First-principles data

compound & space group & case & theory & remark & result & experiment \\
\hline
Ni2CuIn & P4/mmm & - & OFR2 & - & mean atomic volume 12.8 Å³/atom & - \\
SrPd2Ge2 & I4/mmm & - & hybrid DFT (HSE06) & - & calculated bandgap 0.00 eV & band gap 0 eV (ThCr2Si2 type, a metal, no gap) \\
CaZn3Ga & I4mm & - & r2SCAN+SOC & doubtful: it includes the strain energy of another functional's geometry & formation enthalpy -0.33 eV/atom & - \\
K2GaScO4 & P2/m & - & DD-PBE0 & - & calculated bandgap 5.95 eV & - \\
LiFeSn2O6 & R3 & - & MACE-MPA-0 (machine-learned potential) & not the ground state & Voigt–Reuss–Hill shear modulus 63.94 GPa; E_Hill 164.8 GPa; C11 234.8 GPa; C12 100.5 GPa; C13 73.94 GPa; C33 211.1 GPa & - \\
L10 VPt & - & ε = +2% along [001], all other strain components zero & DFT-PBEsol & - & DOS within ~0.2 eV of EF 0.720 states/eV per atom; mean Fermi velocity ⟨vF⟩ 4.530 10⁵ m/s; strain energy per atom 7.214 meV atom⁻¹; σ_uniaxial (tensile > 0) 8.615 GPa & - \\
Ba2Bi2O2Se3 & C2/m & - & DFT (r2SCAN) & - & calculated bandgap 1.67 eV & - \\
BaCu2Al & R-3m & +0.75% strain applied along the [0001] axis & DFT (r2SCAN) & without LO-TO splitting & top zone-centre optical mode 316 1/cm & - \\
LaLuS3 & Cmcm & - & rev-vdW-DF2 & - & calculated min. direct gap 1.071 eV & - \\
Mo2CoB2 & Immm & - & DFT (r2SCAN) & - & EPC constant λ 0.350; conduction-electron mean free path at 300 K 5.430 nm & - \\
TlScF6 & R-3 & +3.6% strain applied along the [0001] axis & WC & - & calculated min. direct gap 4.183 eV & - \\
CrB-type calcium monosilicide & - & - & DFT-PBEsol & - & bulk resistivity at room temperature 31.8 uOhm cm & resistivity 282 μΩ cm (polycrystal, 273 K) \\
Zn3Al & Imm2 & - & hybrid DFT (HSE06) & without LO-TO splitting & top zone-centre optical mode 275 1/cm & - \\
Al2WO6 & P-31m & (0001)-plane biaxial strain: -1.2% & DFT (r2SCAN) & without LO-TO splitting & top zone-centre optical mode 895 1/cm & - \\
ordered Mg0.4Hg0.2Zn0.4Se & R3m & +3% strain applied along the [11-20] axis & B1WC & - & calculated min. direct gap 1.340 eV & - \\
δ-TaNO & - & (001)-plane biaxial strain: -1.5% & DFT-PBEsol & - & mean atomic volume 12.9 Å³/atom & unstrained TaNO (P21/c): volume 10.76 Å³/atom (diffraction) \\
CeFeGe3 & I4mm & under 2.5 GPa & DFT-PBEsol & doubtful: the average over energy may be far from the value at the Fermi level itself, and can even change the other way & DOS within ~0.2 eV of EF 1.018 states/eV per atom & - \\
ordered PtAl0.25Ga0.75 & Im-3m & - & vdW-DF3-opt2 & - & calculated bandgap 0.00 eV & - \\
BaBiO2Br & I4mm & on the lattice of BaBiO2I & DFT (r2SCAN) & - & ε(0) 24.7 & - \\
KRhSe2 & R3m & - & SCAN & - & calculated min. direct gap 1.327 eV & - \\
FrFeF6 & R-3m & - & DFT (r2SCAN) & doubtful: two programs disagree under PBEsol & mean atomic volume 18.1 Å³/atom & - \\
Pt2Pd2Zn & Immm & - & hybrid DFT (HSE06) & - & DOS within ~0.2 eV of EF 0.582 states/eV per atom & - \\
Fe2P-type Pd2Ge & - & strained +5.4% in shear between [0001] and [11-20] & SG4 & - & DOS within ~0.2 eV of EF 0.242 states/eV per atom; strain energy per atom 12.42 meV atom⁻¹; τ 4.966 GPa & - \\
calcium orthostannate & Pbam & under 6 GPa & vdW-DF3-opt1 & - & mean atomic volume 12.4 Å³/atom & Ca2SnO4 (Pbam) at ambient pressure: volume 13.02 Å³/atom (diffraction) \\